DFT results

Compound	Space group	System	experimental value	Method	Remark	Result
Cl2 Li1 Tl1	Cmcm, No. 63	using the LiTlBr2 cell parameters	-	DFT (r2SCAN)	-	mean distance to the closest neighbouring atom 2.693 Å; Cl-site bond length averaged over the 2 nearest neighbours 2.462 Å
MoZnSb	I4mm	-	-	DFT (LDA)	-	near-Fermi-level density of states (DOS, window half-width ≈ 0.2 eV) 0.814 states/eV per atom; mean Fermi velocity ⟨vF⟩ 2.650 10⁵ m/s
Ga2 Rh1 Ru1	P4/mmm, No. 123	-	-	WC	-	near-Fermi-level density of states (DOS, window half-width ≈ 0.2 eV) 0.372 states/eV per atom; mean Fermi velocity ⟨vF⟩ 5.879 10⁵ m/s
In1 S1 Se1 Y1	R3m, No. 160	-	-	HSEsol	-	theoretical bandgap energy 1.11 eV
Ge1 Hf2	I4/mcm, No. 140	+3% [100] uniaxial strain	unstrained Ge1 Hf2 (I4/mcm): resistivity = 40 μΩ cm (polycrystal, 293 K, four-probe)	DFT-PBEsol	-	ρ(300 K) 24.5 uOhm cm
C2 Sr1	C2/m, No. 12	-	C2 Sr1 (I4/mmm): volume = 19.09 Å³/atom (diffraction)	DFT (LDA)	-	mean atomic volume 18.3 Å³/atom
LiI	P-3m1	+1% uniaxial strain along [1-100]	LiI (Fm-3m): highest zone-centre phonon = 144 cm⁻¹ (film, far-infrared transmission)	rev-vdW-DF2	without LO-TO splitting	highest-frequency Γ mode without LO–TO splitting 294 cm^-1
Au1 Hf1 In1	F-43m, No. 216	-	-	evGW@r²SCAN	-	theoretical bandgap energy 0.59 eV
Rb4SSe	P4/mmm	-	-	DFT-PBEsol	-	minimum optical phonon frequency ω_min at the Γ point (imaginary modes negative) 48.03 cm^-1; mean electronic dielectric constant ε∞ 3.341; orientationally averaged refractive index in the long-wavelength limit 1.828; birefringence Δn (ne − no) 0.001
Al1 Nb2 O8 Sc1	P2, No. 3	-	-	DFT (r2SCAN)	-	longitudinal wave speed cL in a polycrystal 7.847 km/s; polycrystalline shear wave velocity 3.890 km/s; Debye temperature (elastic) 587.1 K
ordered NbW0.5Mo0.5	C2/m, No. 12	-	-	rVV10	-	mean atomic volume 17.4 Å³/atom
ordered Mg1.5Zn0.5OS	Pmm2, No. 25	-	-	DFT (r2SCAN)	-	mean atomic volume 13.6 Å³/atom
Al1 Cu1 La1 Zn2	Imm2, No. 44	-	-	DFT (r2SCAN)	-	E_f -0.37 eV per atom
Ag1 Al4 Co4 Cu1	Pm, No. 6	-	-	PET-OMat-S (machine-learned potential)	-	polycrystalline shear modulus in the Voigt-Reuss-Hill approximation 52.12 GPa; polycrystalline Young's modulus (Hill) 137.9 GPa; highest Γ-point phonon frequency of the simulation cell 399.6 cm^-1; E_mix (ref. Co2AgAl2 and Co2CuAl2, both R3m) 2.089 meV/atom; VRH Poisson's ratio 0.323; longitudinal wave speed cL in a polycrystal 5.507 km/s
Ca4 Hg1 O5	I4/m, No. 87	-	-	DFT (r2SCAN)	-	CBM effective mass 0.44 m0
Li1 Nb1 O6 Sc2	R3, No. 146	+3% equibiaxial strain in (0001)	-	DFT (r2SCAN)	-	minimum optical phonon frequency ω_min at the Γ point (imaginary modes negative) 153.5 cm^-1